DFT results

Al2Co2Ni2CuAg (Cmmm, orthorhombic); HSE06 (remark: doubtful); volume: 12.8 Å³/atom
Zr2TaSe5Te (Cm, monoclinic); vdW-DF3-opt1; volume: 24.4 Å³/atom
RbKMoCl4Br2 (C2, monoclinic); HISS; volume: 30.3 Å³/atom
HfO2 (P4/nbm); HSE06; volume: 10.9 Å³/atom [lab value: HfO2 (P21/c): volume = 11.53 Å³/atom (diffraction)]
AuAl8 (I4/mmm); EAM (force field); volume: 16.7 Å³/atom
Nb2WMo (F-43m); r²SCAN; volume: 16.7 Å³/atom
InAlTeS2 (Cm); r2SCAN+D3(BJ)-ATM; volume: 25.6 Å³/atom
OsSbS (P2_1/c, monoclinic); r²SCAN; volume: 18.7 Å³/atom
Zr3CoNi2Al3 (P-62m, hexagonal); SevenNet-0 (machine-learned potential); volume: 16.0 Å³/atom
thulium monosulfide (Fm-3m, cubic); PBEsol; volume: 20.3 Å³/atom
Pd2Zn3Al2 (C2/m, monoclinic); r²SCAN; volume: 14.2 Å³/atom
FeGa4Al (I4/mcm); vdW-DF2; volume: 18.0 Å³/atom